{"formula": "Zn2InPN4", "sg": "Pmn2_1, #31", "xc": "HSE06", "theoretical least direct gap [eV]": 2.88}
{"formula": "Sn3O4", "sg": "P21/c", "xc": "HSE06", "theoretical least direct gap [eV]": 2.82, "theoretical band gap with spin-orbit coupling [eV]": 2.75, "density [g/cm³]": 5.91, "energy above competing phases [meV/atom]": 14, "lab value": "Sn3O4 (P21/c): band gap = 2.46 eV (powder, nanostructure, UV-vis diffuse reflectance)"}
{"formula": "rhombohedral GeTe", "xc": "HSEsol", "theoretical least direct gap [eV]": 0.89, "theoretical band gap with spin-orbit coupling [eV]": 0.55, "density [g/cm³]": 6.27, "energy above competing phases [meV/atom]": 18, "lab value": "optical gap = 0.8 eV (crystalline, approximate absorption edge, probably Burstein-shifted above the true gap), density = 6.2 g/cm³"}
{"formula": "orthorhombic LuAlO3", "xc": "HSE06", "theoretical least direct gap [eV]": 7.76}